Simulation summary

Formula; Symmetry; System; measured; Functional; Theoretical least direct gap [eV]
beryllium orthosilicate (Be₂SiO₄); R-3, #148; -; band gap = 8.5 eV (single crystal, 300 K, estimate from VUV reflection and luminescence excitation spectra); RPBE; 5.89
CsCl-type thallium monobromide; Pm-3m, #221; after r2SCAN+rVV10 structural relaxation; smallest direct gap = 3.02 eV (CsCl structure, 4.2 K, X6+ to X6-); r2SCANh; 2.69
rocksalt stannous telluride; Fm-3m, #225; -; band gap = 0.3 eV (rock-salt, 0 K, direct); r2SCANh; 0.40
CaPtO3; Cmcm; -; -; HSE06+D3; 3.35
NaCeP₂Se₆; P2₁/c, #14; after r2SCAN+rVV10 structural relaxation; -; TASK; 0.76
beta-germanium disulphide; P2₁/c, #14; after r2SCAN+rVV10 structural relaxation; -; HISS; 3.99
orthorhombic perovskite NaOsO₃; -; -; band gap = 0.1 eV (extrapolated to 0 K, by optical conductivity); SCAN; 0.72
cadmium rhenium oxide (Cd₂Re₂O₇); Fd-3m, #227; -; -; B3LYP; 1.01